First-principles data

OsPAs (Pmn21), at 6 GPa | GW (G0W0@PBE) | calculated band gap: 1.0 eV
SnAl2HfO6 (P4/mmm), at 6 GPa | GW (G0W0@PBEsol) | calculated band gap: 2.8 eV
Sc2InAl3N6 (Amm2), (001) plane strained biaxially by -2% | DFT-PBEsol | calculated band gap: 0.4 eV
TiCoCu2 (Pmmm), +0.75% axial strain in the [100] direction | DFT-PBE | calculated band gap: 0.0 eV
Ge5Si3 (P3m1), +1.5% biaxial strain in the (0001) plane, other dimensions held | HSE06@PBE | calculated band gap: 0.7 eV
VSSe (P3m1), (0001) plane strained biaxially by +0.8% | DFT (LDA) | calculated band gap: 0.0 eV
CdZnSSe (P3m1), +3% biaxial strain in the (11-20) plane | HSE06@PBE | calculated band gap: 1.3 eV [experiment: Cd0.5Zn0.5S0.5Se0.5 (wurtzite, P63mc): band gap 2.45 eV (film, 300 K, optical transmission)]
SnZnO2 (P3m1) | PBE0 | calculated band gap: 2.0 eV
zinc-blende CdS (F-43m), at 4 GPa | DFT-PBE | calculated band gap: 1.2 eV [experiment: CdS (sphalerite, F-43m) at ambient pressure: band gap 2.42 eV (298 K)]
orthorhombic SnSe (Pnma), (100) plane strained biaxially by +1.2% | DFT (LDA) | calculated band gap: 0.4 eV [experiment: unstrained SnSe (orthorhombic (GeS-type, Pnma)): band gap 0.89 eV (single crystal, 300 K, optical absorption)]
Si3Ge2Sn (Imm2) | DFT-PBEsol | calculated band gap: 0.2 eV
BaCaHf2O6 (P4/mmm) | HSE06@PBE | calculated band gap: 5.4 eV
HfZrS4 (P-4m2) | DFT-PBE | calculated band gap: 0.8 eV
Al2PAs (R3m) | HSE06@PBE | calculated band gap: 2.1 eV
Hf2TiNiSi4 (Pm) | LAK | calculated band gap: 0.0 eV
Mo2SSe3 (P3m1) | HSE06@PBE | calculated band gap: 1.1 eV
RbCuVN2 (P-4m2) | r2SCAN+rVV10 | calculated band gap: 0.0 eV
MgZnO2 (Pmc21), uniaxial ε_[100] = +3%, ε_⊥ = 0 | r2SCAN+D3(BJ)-ATM | calculated band gap: 2.6 eV [experiment: MgZnO2 (alloy, P63mc): band gap 4.5 eV (film)]
WMoO6, two-dimensional crystal | WC | calculated band gap: 1.2 eV
SiO2 (P3121) | HSE06@PBE | calculated band gap: 7.9 eV [experiment: band gap 9.0 eV (quartz, approximate)]
WZrS4 (P-6m2), (0001) plane strained biaxially by +3% | PBE+D3(BJ) | calculated band gap: 0.0 eV
Al8Te2Se3S3 (P3m1) | HSE06@PBE | calculated band gap: 1.0 eV
ZrSiCSn (Pmm2) | LAK | calculated band gap: 0.0 eV
MnPd2Sb (Fm-3m), same cell size and shape as MnNi2Sb | DFT-PBEsol | calculated band gap: 0.0 eV
Hf2WTiO8 (Cmm2), -3.6% axial strain in the [001] direction | optB88-vdW | calculated band gap: 0.0 eV
MgInGaSnN4 (Pm) | GW (G0W0@PBE) | calculated band gap: 1.2 eV
h-ScN (P63/mmc) | GW (G0W0@LDA) | calculated band gap: 1.6 eV [experiment: ScN (Fm-3m): band gap 0.9 eV]
Zr2HfSnTe8, two-dimensional crystal, -1.6% equibiaxial in-plane strain | DFT-PBE | calculated band gap: 0.0 eV
ScGaSe2Te (R3m) | vdW-DF-C09 | calculated band gap: 0.2 eV
TiO2 (P3121) | PBE0 | calculated band gap: 5.8 eV [experiment: TiO2 (phase not stated): band gap 3.0 eV (298 K)]
ZrSi4GeN8 (I-4), (001) plane strained biaxially by -1.6% | DFT-PBE | calculated band gap: 2.4 eV
Ga2AlPAs2 (P3m1), +0.75% biaxial strain in the (11-20) plane | HSE06@PBE | calculated band gap: 1.7 eV